First-principles data

When K$_2$TiRuC$_6$ (space group Fm-3m, No. 225) is calculated with WC, the mean atomic volume is 14 Å^3/atom.

We ran HSE12s on Sr$_2$GaO$_4$ (space group I4/mmm, No. 139) and found that its mean atomic volume is 13 Å^3/atom.

When NiZnTe (space group P4/nmm) is calculated with HISS, the mean atomic volume is 17 Å^3/atom.

When dihafnium sulfide (Hf$_2$S) (space group P6$_3$/mmc, No. 194) (+1.2% strain applied along the [11-20] axis) is calculated with DFT (LDA), the mean atomic volume is 19 Å^3/atom.

Experiment gives NaZnSb (P4/nmm) a volume of 24.61 Å³/atom (diffraction). When sodium zinc antimonide (NaZnSb) (space group P6$_3$/mmc, No. 194) is calculated with DFT-PBEsol, the mean atomic volume is 26 Å^3/atom.

When NaEuS$_2$ (space group R-3m, No. 166) is calculated with PET-OMat-S (machine-learned potential), the mean atomic volume is 24 Å^3/atom.

When LiRuF$_6$ (space group R-3, No. 148) is calculated with SevenNet-l3i5 (machine-learned potential), the mean atomic volume is 15 Å^3/atom.

We ran DFT-r2SCAN on Na2InAlS4 (space group I-4) and found that its mean atomic volume is 24 Å^3/atom.

When NaLiCdTiO4 (space group I-4) (+1.5% biaxial strain in the (001) plane) is calculated with DFT-PBEsol, the mean atomic volume is 13 Å^3/atom.

We ran DFT-HSE06 on TiPd3Au2 (space group Cmmm) and found that its mean atomic volume is 16 Å^3/atom.

When cesium nitrite (CsNO$_2$) (space group C2, No. 5) is calculated with DFT-r2SCAN, the mean atomic volume is 25 Å^3/atom.

When Mg2Sn2P3As (space group C2) (+1.5% biaxial strain in the (001) plane) is calculated with DFT-r2SCAN, the mean atomic volume is 26 Å^3/atom.

We ran DFT-PBEsol on In$_2$Ga$_3$P$_3$Se$_3$ (space group Pmm2, No. 25) and found that its mean atomic volume is 24 Å^3/atom.

We ran DFT-HSE06 on Mg$_2$Ag$_6$B (space group Fm-3m, No. 225) and found that its mean atomic volume is 17 Å^3/atom.

We ran DFT-r2SCAN on CdHgZn2Se4 (space group R3m) and found that its mean atomic volume is 26 Å^3/atom.

When Hf$_4$W (space group I4/m, No. 87) is calculated with GAM, the mean atomic volume is 21 Å^3/atom.

We ran vdW-DF3-opt1 on LaInF$_6$ (space group Fm-3m, No. 225) ((001) in-plane biaxial strain of -1%) and found that its mean atomic volume is 21 Å^3/atom.

We ran DFT-r2SCAN on ordered ZnS$_{0.25}$Se$_{0.5}$Te$_{0.25}$ (space group Pmm2, No. 25) and found that its mean atomic volume is 23 Å^3/atom.

When unstrained MoIr (Pmma) is measured, the volume is 14.64 Å³/atom (diffraction). When AuCd-type MoIr (-2% strain applied along the [001] axis) is calculated with DFT-r2SCAN, the mean atomic volume is 15 Å^3/atom.

We ran DFT-r2SCAN on ordered Ba$_{0.25}$Ca$_{0.75}$Se (space group P4/mmm, No. 123) and found that its mean atomic volume is 29 Å^3/atom.

We ran DFT-PBEsol on TiTa$_2$Nb$_3$N$_6$ (space group P3m1, No. 156) and found that its mean atomic volume is 10 Å^3/atom.

When zinc silicon nitride (ZnSiN$_2$) (space group R3m, No. 160) is calculated with SevenNet-l3i5+D3(BJ) (machine-learned potential), the mean atomic volume is 10 Å^3/atom.

When N$_2$H$_8$AtCl (space group F-43m, No. 216) is calculated with PBEsol+SOC, the mean atomic volume is 12 Å^3/atom.

We ran MACE-MPA-0 (machine-learned potential) on Sc$_3$TaO (space group Pm-3m, No. 221) and found that its mean atomic volume is 17 Å^3/atom.